Computed values

## Mg2Li2GeO5 [Cmc2_1]
r2SCAN results
computed band gap: 3.16 eV

## NbNaSe2 [P6_3/mmc]
GW (G0W0@r²SCAN) results
computed band gap: 1.08 eV

## Cs2GeBr6 [Fm-3m]
HSEsol results
computed band gap: 1.99 eV

## Ca2TiSnO6 [R3]
r²SCANh results
computed band gap: 4.68 eV

## ClF5 [I4]
r²SCAN+rVV10 results
computed band gap: 3.87 eV

## AuCuS [Cmcm]
HSE06 results
computed band gap: 0.61 eV

## Ni7O8 [Fm-3m]
r²SCAN+U+rVV10 results
computed band gap: 1.40 eV

## TlLi3Cl6 [R3]
r²SCANh results
computed band gap: 3.52 eV

## Pb4PdMg8 [Pm-3m]
r2SCAN results
computed band gap: 0.00 eV

## Pb2YCa2Na [P-4m2]
HSE06 results
computed band gap: 0.80 eV

## Se2S10 [Pnnm]
G0W0 with spin-orbit coupling results
computed band gap: 3.42 eV

## SnHgBa [P6_3/mmc]
r2SCAN results
computed band gap: 0.00 eV

## Ga3Sc2Cs5S10 [C2/c]
HSE06 results
computed band gap: 3.99 eV

## Al2MgH8 [P1]
HSE06 results
computed band gap: 4.18 eV

## CdBiO2I [P2_1/m]
HSE06 results
computed band gap: 3.09 eV
expt.: CdBiO2I (alloy, I4/mmm): band gap 2.52 eV (nanostructure, optical absorption edge)

## ordered K0.25Li0.75Br [Pmn2_1]
r2SCAN results
computed band gap: 5.14 eV

## cubic PdK2Br6
HSE06 results
computed band gap: 1.19 eV

## PdAgCsF4 [I-4m2]
HSE06 results
computed band gap: 3.13 eV

## HgIr [P4/mmm]
r2SCAN results
computed band gap: 0.00 eV

## K2PdBi2 [Cmmm]
HSE06 results
computed band gap: 0.00 eV

## PtLi2I6 [P-31m]
HSE06 results
computed band gap: 1.12 eV

## KInSn2S6 [Cm]
G0W0 with spin-orbit coupling results
computed band gap: 3.08 eV
expt.: KInSn2S6 (layered SnS2-derived, trigonal, R-3m): band gap 2.17 eV (powder, 300 K, UV-Vis diffuse reflectance)

## Rb2SiF6 [P-3m1]
HSE06 results
computed band gap: 9.67 eV

## CaTiF6 [Fm-3m]
PBE0 results
computed band gap: 7.93 eV

## Ca3LaSbTe3 [P4/mmm]
HSE06 results
computed band gap: 0.49 eV

## GaIrY [P-62m]
r2SCAN results
computed band gap: 0.00 eV

## PdNa2H3 [Immm]
r²SCANh results
computed band gap: 0.00 eV

## BiInCsSb [Cmmm]
r²SCAN+rVV10 results
computed band gap: 0.58 eV

## NiOsO4H [P2_1]
r²SCAN+U results
computed band gap: 0.48 eV

## NiCuNa4S4 [I222]
r2SCAN results
computed band gap: 0.56 eV

## HgPdF4 [I4/mcm]
HSE06 results
computed band gap: 2.20 eV

## Ti3SrBa2O9 [Cmc2_1]
r2SCAN results
computed band gap: 2.41 eV